Calculated properties

GaLiRbCsAs2 (space group Pbcm, #57) by HSE06+D3 => V/N 25.6 Å³ per atom
MgCaTeSe (space group R3m, #160) by r²SCAN+rVV10 => magnetization M 0.00 Bohr magnetons per atom
W10S19 (space group Pmc21) by r²SCAN+rVV10 => magnetization M 0.00 Bohr magnetons per atom
ThSiC2 (space group P2_12_12_1, #19) by r2SCAN => ΔH_f -0.14 eV atom⁻¹
CrIn2SnAs4 (space group I-42m), (112) surface by r²SCAN+rVV10 => surface energy per unit area 0.72 J/m2
Co2VB4 (space group Immm, #71) by r2SCAN => crystal density 6.55 g/cm³, energy above the convex hull of competing phases -4 meV/atom, cohesive energy per atom 6.07 eV atom⁻¹, density of states at the Fermi level 0.30 per eV per atom
Cr2TiO8 (space group C2/m) by an optimally tuned hybrid (PBE-based) => calculated difference between the minimum direct gap and the fundamental gap with the optimally tuned hybrid functional 0.02 eV, tuned short-range exact-exchange mixing parameter 15.3 %, spread of the Wannier function used for tuning 1.08 Å²
AgVO4H2 (101) (space group C2/c, #15) by r²SCAN+rVV10 (remark: perhaps lowered by a distortion) => surface energy per unit area 0.34 J/m2
Hf3Y2CN4 (space group R-3m, #166) by r2SCAN => crystal density 10.13 g/cm³, energy above the convex hull of competing phases 0 meV/atom, cohesive energy per atom 7.26 eV atom⁻¹, density of states at the Fermi level 0.18 per eV per atom
InNi2Nd2 (space group P4/mbm, #127) by r2SCAN => V/N 21.5 Å³ per atom
AlCdLiF6 (space group P6_322, #182) by vdW-DF-cx => crystal density 4.15 g/cm³, energy above the convex hull of competing phases 14 meV/atom
RbTiO(OH)3 (space group R-3), (10-11) surface by r2SCAN => surface energy per unit area 0.24 J/m2
ZrHf2InRb3CsSbO12 (space group P3m1, #156) by G0W0 with spin-orbit coupling => calculated bandgap energy 5.20 eV
Sr3(BO3)2 (space group R-3c) by a calculation of Ce³⁺'s light (r²SCAN+U ΔSCF and a learned potential's force constants) => spectral width of each of the two Ce³⁺ luminescence bands at room temperature 266 meV
RuMg2Ca3O3 (space group P4/nmm, #129) by r²SCAN+rVV10 (remark: the magnetic order is undecided) => maximum local magnetic moment 0.22 μB, spontaneous magnetization 0.02 T, unsigned degree of spin polarisation at E_F 20 %, lowest energy among non-FM spin configurations, referenced to FM 0.0 meV per magnetic atom
HfCuCsSe3 (space group P2_1/m, #11) by r²SCAN+rVV10 => ΔH_f -1.31 eV atom⁻¹
Al9Ir3Ce2 (space group Cmcm, #63) by r2SCAN => crystal density 7.69 g/cm³, energy above the convex hull of competing phases -114 meV/atom, cohesive energy per atom 5.30 eV atom⁻¹, density of states at the Fermi level 0.53 per eV per atom
CsCl-type IrGa (space group Pm-3m) by r2SCAN => ΔH_f -0.43 eV atom⁻¹ [experiment: formation enthalpy -86.6 kJ/mol (give or take 0.019, by direct synthesis calorimetry)]
TaTiSc4C5 (101) (space group C2, #5) by r2SCAN => surface energy per unit area 1.58 J/m2
Pt2Ti9C8 (space group I4/mmm, #139) by r2SCAN => crystal density 7.24 g/cm³, energy above the convex hull of competing phases 28 meV/atom, cohesive energy per atom 6.98 eV atom⁻¹, density of states at the Fermi level 0.21 per eV per atom
Nb6Y3C8 (space group P-31m, #162) by r2SCAN => ΔH_f -0.55 eV atom⁻¹
Cu9Nb8O24 (space group C2/m) by r2SCAN => compression modulus 79 GPa
Ga2BeSm2O7 (211) (space group P-42_1m, #113) by r2SCAN => surface energy per unit area 1.30 J/m2
Ta4C3Sb2 (space group P-3m1) by r²SCAN+rVV10 => crystal density 11.83 g/cm³, energy above the convex hull of competing phases 71 meV/atom, cohesive energy per atom 7.40 eV atom⁻¹, density of states at the Fermi level 0.40 per eV per atom